First-principles data

Pd8Zn3 (space group C2/m) | PET-OMAD-S (machine-learned potential) | mean atomic volume 14 Å³ per atom
In2CAt2 (space group P-3m1) | rev-vdW-DF2 | mean atomic volume 27 Å³ per atom
CoNiB2 (space group C2/m) | SG4 | mean atomic volume 8 Å³ per atom
AuSb2F12 (space group P-1) | rev-vdW-DF2 | mean atomic volume 15 Å³ per atom
MnFe5Ni4 (space group P4mm) | GGA-PBEsol | mean atomic volume 11 Å³ per atom
BaInSnH (space group P3m1) | HSE | mean atomic volume 27 Å³ per atom
BaSrO2 (space group P-6m2) | r²SCAN | mean atomic volume 19 Å³ per atom
ordered Cs0.5Rb0.5AuO (space group Immm) | HSE | mean atomic volume 26 Å³ per atom
Ba2CaAg2S4 (space group C2/m) | GGA-PBEsol | mean atomic volume 24 Å³ per atom
Sr2ZnSb2 (space group Ibam) | HSE | mean atomic volume 32 Å³ per atom
TiTa2W8 (space group C2/m) | GGA-PBEsol | mean atomic volume 16 Å³ per atom
double perovskite Ca2FeOsO6 (space group P21/c) | GGA-PBEsol (remark: doubtful) | mean atomic volume 11 Å³ per atom
Ti2HfIr2CoAlGa (space group I212121) | r²SCAN | mean atomic volume 15 Å³ per atom
SrPtTeO6 (space group P312) | r²SCAN | mean atomic volume 14 Å³ per atom
SrO2 (strontium peroxide) (space group Cmcm) | r²SCAN | mean atomic volume 17 Å³ per atom [observed: SrO2 (I4/mmm): volume = 13.76 Å³/atom (diffraction)]
Si4C3Ge (space group Pmc21) | GGA-PBEsol | mean atomic volume 12 Å³ per atom
ordered Na0.75Li0.25RuO2 (space group C2/m) | r²SCAN | mean atomic volume 10 Å³ per atom
Ag2MnSnBr6 (space group R-3) | PET-OMat-S (machine-learned potential) | mean atomic volume 29 Å³ per atom
Sr3Au2Pb4 (space group C2/m) | HSE | mean atomic volume 31 Å³ per atom
RhSn2 (space group I4/mcm) | r²SCAN | mean atomic volume 20 Å³ per atom [observed: volume = 19.25 Å³/atom (diffraction)]
Ruddlesden–Popper Ba3Zr2O7 | GGA-PBEsol | mean atomic volume 16 Å³ per atom
CoAg2Al2 (space group R3m) | MACE-MPA-0 (machine-learned potential) | mean atomic volume 15 Å³ per atom
BaLaS2F (space group P4/nmm) | r²SCAN+SOC | mean atomic volume 26 Å³ per atom
Sc2Ga3AlN6 (space group Cmmm) | GGA-PBEsol | mean atomic volume 10 Å³ per atom
Zn3STe2 (space group Imm2) | GGA-PBEsol | mean atomic volume 25 Å³ per atom
Sr4MnRe3Si4 (space group I-42m) | N12 (remark: not the ground state) | mean atomic volume 23 Å³ per atom
TaWAu (space group P4/nmm) | r²SCAN+SOC | mean atomic volume 17 Å³ per atom
Sc2AlP3 (space group C222) | PET-OMAD-S (machine-learned potential) | mean atomic volume 24 Å³ per atom
ordered InP0.8Sb0.2 (space group Cm) | GGA-PBEsol | mean atomic volume 27 Å³ per atom
NiTaO4 (space group I41md) | HSE | mean atomic volume 11 Å³ per atom
AmOCl (americium oxychloride) (space group P4/nmm) | GGA-PBEsol | mean atomic volume 17 Å³ per atom [observed: volume = 18.08 Å³/atom (diffraction)]
Mg3AgCu2 (space group P4/mmm) | GGA-PBEsol | mean atomic volume 16 Å³ per atom